Computed values

## SrMnGe [P4/nmm]
GGA-PBEsol results
volume: 23.7 Å³ per atom
lab value: volume = 24.24 Å³/atom (diffraction)

## Mg3Zr2 [R-3m], +1% biaxial strain in the (0001) plane
PET-MAD-S 1.6 (machine-learned potential) results
volume: 23.7 Å³ per atom

## GaAl3As4 [P-43m], -1.5% biaxial strain in the (001) plane
r²SCAN results
volume: 22.5 Å³ per atom

## NaLiCdO2 [C2/m], +2.25% biaxial strain in the (001) plane
r²SCAN results
volume: 13.2 Å³ per atom

## calcium monophosphide (CaP) [P-6m2]
r²SCAN results
volume: 24.4 Å³ per atom

## wurtzite aluminium antimonide, -0.75% biaxial strain in the (0001) plane
GGA-PBEsol results
volume: 29.0 Å³ per atom
lab value: unstrained AlSb (F-43m): volume = 28.86 Å³/atom (diffraction)

## Sc2SSe2 [R-3m]
DFT-LDA results
volume: 21.3 Å³ per atom

## Zn4S3Se [I4/mmm]
GGA-PBEsol results
volume: 16.4 Å³ per atom